Crystal, Space group, System, Theory, Remark, Result, lab value
monoclinic TaNb2CN2, No. 5, -, WC, -, DOS within ~0.2 eV of EF 0.434 states/eV per atom, -
MgInGe, F-43m, -, revPBE, -, DOS within ~0.2 eV of EF 0.607 states/eV per atom; average electron speed at the Fermi level 8.031 10⁵ m/s, -
rhombohedral Ni2CuSn, No. 160, (0001)-plane biaxial strain: -2%, DFT-PBE, -, DOS within ~0.2 eV of EF 0.441 states/eV per atom, -
AuTlSe2, I-4m2, -0.5% biaxial strain in the (001) plane, LAK, -, DOS within ~0.2 eV of EF 0.709 states/eV per atom; average electron speed at the Fermi level 3.889 10⁵ m/s, -
tetragonal ZnGa2, No. 123, -, DFT-PBE, doubtful, DOS within ~0.2 eV of EF 0.301 states/eV per atom; average electron speed at the Fermi level 12.96 10⁵ m/s, -
tetrataenite (NiFe), -, initial space group P4/mmm, DFT (LDA), -, DOS within ~0.2 eV of EF 0.670 states/eV per atom; average electron speed at the Fermi level 4.194 10⁵ m/s; spin polarization near EF -12.85 %; largest single-site spin moment (m_max) 2.398 μB; relative total energy (P4mm phase taken as zero) -19.09 meV/atom, "NiFe (alloy, Fm-3m): ordered moment = 2.6 μB (for Fe, neutron diffuse scattering)"
rhombohedral TaNb2VN4, No. 160, -, DFT-PBEsol, -, DOS within ~0.2 eV of EF 0.602 states/eV per atom, -
orthorhombic titanium monosilicide (TiSi), No. 65, -, SCAN, -, DOS within ~0.2 eV of EF 0.551 states/eV per atom, -
orthorhombic AuTe2I, No. 51, (001)-plane biaxial strain: +1.2%, DFT-PBEsol, doubtful, DOS within ~0.2 eV of EF 0.116 states/eV per atom, -
cubic AgNi2Al, No. 216, under 6 GPa pressure, DFT (LDA), -, DOS within ~0.2 eV of EF 0.537 states/eV per atom; average electron speed at the Fermi level 5.944 10⁵ m/s, -
tetragonal ordered PtNiGe0.5Si1.5, No. 99, "+2% equibiaxial strain in (001), other strain components zero", DFT-r2SCAN, -, DOS within ~0.2 eV of EF 0.265 states/eV per atom, -
rhombohedral GaCuInO4, No. 160, under 7.5 GPa pressure, DFT-PBEsol, -, DOS within ~0.2 eV of EF 0.307 states/eV per atom; spin polarization near EF -84.61 %; largest single-site spin moment (m_max) 0.619 μB, -